Calculated properties

With r²SCAN, we obtain for Fe replacing Rh (FeRh) (12-fold site) in Rh3Si2 [P-3m1] (1 out of 18) a cell length a of 3.965 angstrom, a cell length c of 5.037 angstrom, a mean distance between the dopant and its 12 nearest neighbours of 2.635 angstrom and a ΔV_atom/V_atom of -0.505 %.
Calculations on TaScLi2 [Pmm2] with LDA yield a formation energy of 0.36 eV atom⁻¹.
Calculations on NiFe [P-6m2] with PBE yield a net magnetization of 1.58 μB/atom. Experimentally, NiFe (alloy, Fm-3m) has a saturation moment per atom of 1.64 μB (magnetic induction).
Calculations on a two-dimensional (2D) nanosheet of PtSnSe4 [C2/m] (layer count 2) with PBE+D3(BJ) yield a calculated band-gap energy of 0.55 eV.
Calculations on a sheet of 2H-SnS2 [P-3m1] (1 layer) with PET-OMAD-S+D3(BJ) (machine-learned potential) yield a cleavage energy Ecl of 0.49 J m⁻².
Calculations on a two-dimensional (2D) nanosheet of Ce2TeI2 [R-3m] (layer count 1) with LDA (VWN) yield a DOS within ~0.2 eV of EF of 3.400 states/eV per atom, a spin polarisation of the electronic states near the Fermi level of 83.59 % and a largest local spin magnetic moment μ_spin of 1.018 μB.
Calculations on neutral F in an interstitial position (F(i)) in alpha-beryllium monoxide (supercell size: 36 atoms, chemical potential limit: Be-rich) with SevenNet-0 (machine-learned potential) yield an E_form of 2.94 eV.
With PBE, we obtain for vacancy-ordered double perovskite cesium hexachloroplatinate(IV) an atomic volume of 33.0 Å^3/atom. Experiment gives it a volume of 29.35 Å³/atom (diffraction).